Computed values

## Cd3Hg2S5 (space group R3m), -3% [0001] uniaxial strain, lateral dimensions fixed
MS0 results
calculated energy gap: 0.5 eV

## Cd4SSe2Te (space group P4/mmm)
SevenNet-l3i5 (machine-learned potential) results
c44: 23.48 GPa
Poisson's ratio from the Hill-averaged bulk and shear moduli: 0.316
longitudinal sound speed in the polycrystalline material: 3.774 km/s
shear sound speed (polycrystalline): 1.959 km/s
θ_D from the mean sound velocity: 224.9 K

## B2 RuZr (space group Pm-3m)
r2SCAN+D3(BJ) results
density of states within about 0.4 eV of the Fermi energy: 0.314 states/eV per atom

## Ir5Al4Ge (space group P4/mmm), -1% uniaxial strain along [110]
HISS results
density of states within about 0.2 eV of the Fermi energy: 0.172 states/eV per atom
uniaxial stress σ (positive in tension): -3.257 GPa

## BaIn2 (space group Imma), biaxially strained by -0.75% in the (001) plane
MACE-MPA-0 (machine-learned potential) results
average volume per atom: 33 Å³/atom

## Mg2Zn3S4Te (space group R3m), biaxially strained by +1.5% in the (0001) plane
DFT (PBEsol) results
energy difference ΔE with respect to the unstrained lattice: 3.484 meV/atom
⟨σ_∥⟩ (tension positive): 1.642 GPa

## MgP2 (space group I4122)
DFT (PBEsol) results
remark: doubtful
average high-frequency dielectric constant: 9.140
directionally averaged long-wavelength refractive index: 3.023

## Al3AsSb2 (space group I-4m2)
optB86b-vdW results
electron effective mass m*: 0.12 m₀

## LuPt3B (space group P4mm)
PET-OMAD-S (machine-learned potential) results
remark: without LO-TO splitting
highest-frequency Γ mode without LO–TO splitting: 633 cm-1

## V2MoSi (space group Ama2)
PET-MAD-S 1.6 (machine-learned potential) results
remark: without LO-TO splitting
highest-frequency Γ mode without LO–TO splitting: 377 cm-1

## InAlP2 (space group P-4m2), biaxially strained by +3% in the (100) plane, cell otherwise fixed
r2SCAN meta-GGA results
softest optical mode frequency at q = 0 (negative if unstable): 66.33 cm-1
average high-frequency dielectric constant: 8.666
directionally averaged long-wavelength refractive index: 2.944
expt.: InAlP2 (alloy, F-43m): refractive index 2.9251 (film, at 1735.21 nm, spectroscopic ellipsometry at 1.735 µm)

## Ca3Cd2 (space group Immm)
DFT (PBEsol) results
density of states within about 0.2 eV of the Fermi energy: 0.834 states/eV per atom
Hill-averaged shear modulus G_H: 12.37 GPa
modulus of elasticity (Hill average): 32.55 GPa
free-carrier plasma energy averaged over all directions: 4.371 eV
mean ρ_0 × λ over crystal directions: 14.77 10⁻¹⁶ Ω m²
Poisson's ratio from the Hill-averaged bulk and shear moduli: 0.316

## GaAl3AsSb3 (space group Amm2), at p = 2 GPa
DFT (PBEsol) results
calculated energy gap: 0.0 eV

## Ga2Al2AsN3 (space group P3m1)
r2SCAN meta-GGA results
volumetric mass density: 4.540 g/cm3
mean NN distance: 1.974 Å
lattice constant a: 3.074 Å
unit cell dimension c: 13.87 Å
mean N-site bond distance (CN = 4): 1.898 Å

## Sn4S7O (space group P1)
DFT (PBEsol) results
shear sound speed (polycrystalline): 1.515 km/s
θ_D from the mean sound velocity: 168.0 K

## ZrNb2Mn (space group Immm)
DFT (PBEsol) results
remark: without LO-TO splitting
highest-frequency Γ mode without LO–TO splitting: 244 cm-1

## CsBaIrH6 (space group F-43m)
rev-vdW-DF2 results
softest optical mode frequency at q = 0 (negative if unstable): 74.81 cm-1

## GaAlP2 (space group Pmm2)
PET-OMAD-S (machine-learned potential) results
θ_D from the mean sound velocity: 444.9 K

## AuCuGa2Te3Se (space group Cm)
r2SCAN+SOC results
average volume per atom: 27 Å³/atom

## HfTa2Nb3C6 (space group P4mm)
PET-MAD-S 1.6 (machine-learned potential) results
heat of formation: -0.8 eV per atom

## α′-Ag3In (space group Pm-3m), -1% uniaxial strain along [111]
BEEF-vdW results
remark: doubtful: the k-mesh, or the interpolation on it, may be too coarse
average volume per atom: 20 Å³/atom
expt.: unstrained Ag3In (Pm-3m): volume 17.79 Å³/atom (diffraction)

## BaSrCaAs2 (space group Cmc21)
r2SCAN meta-GGA results
average volume per atom: 34 Å³/atom

## EuCuGe3 (space group I4mm)
MACE-MPA-0 (machine-learned potential) results
remark: without LO-TO splitting
highest-frequency Γ mode without LO–TO splitting: 198 cm-1

## AlB2-type NbB2 (space group P6/mmm)
DFT (PBEsol) results
basal-plane ρ_e-ph at 300 K: 8.633 μΩ cm
ρ_ph(300 K) along c: 8.340 μΩ cm
electron-phonon coupling parameter: 0.685
electronic MFP λ_e (T = 300 K): 7.703 nm
expt.: resistivity 32 μΩ cm (hexagonal), electron–phonon coupling constant 0.36 (polycrystal, by McMillan's formula, McMillan formula from calorimetric Tc and Debye temperature)

## BaLaCu2As2 (space group P-3m1)
PET-OMat-S (machine-learned potential) results
incompressibility: 63 GPa

## SrNi2Cu3 (space group P6/mmm)
HSE06 hybrid DFT results
calculated energy gap: 0.0 eV

## Li2HgSiS2Se2 (space group C2)
B3LYP+SOC results
average volume per atom: 23 Å³/atom

## Y4Fe4B3C (space group I4mm)
r2SCAN meta-GGA results
volumetric mass density: 5.526 g/cm3
mean NN distance: 2.279 Å
lattice constant a: 4.821 Å
unit cell dimension c: 16.12 Å
average distance from B to its 4 nearest neighbors: 2.080 Å
average distance from C to its 4 nearest neighbors: 2.041 Å

## In3BP4 (space group Amm2)
DFT (PBEsol) results
remark: without LO-TO splitting
highest-frequency Γ mode without LO–TO splitting: 594 cm-1

## aluminum arsenate (AlAsO4) (space group Cmcm)
HSE06 hybrid DFT results
lattice constant a: 5.304 Å
b: 7.910 Å
unit cell dimension c: 6.037 Å
volumetric mass density: 4.351 g/cm3
mean NN distance: 1.706 Å
expt.: AlAsO4 (trigonal, P3121): density 3.36 g/cm³ (293 K, X-ray density)

## Ta3Ru4Cu (space group Pmmm)
DFT-LDA results
density of states within about 0.2 eV of the Fermi energy: 0.353 states/eV per atom

## Ti3S2Se4 (space group P-3m1), at the lattice parameters of Ge3S2Se4
r2SCAN meta-GGA results
density of states within about 0.2 eV of the Fermi energy: 0.226 states/eV per atom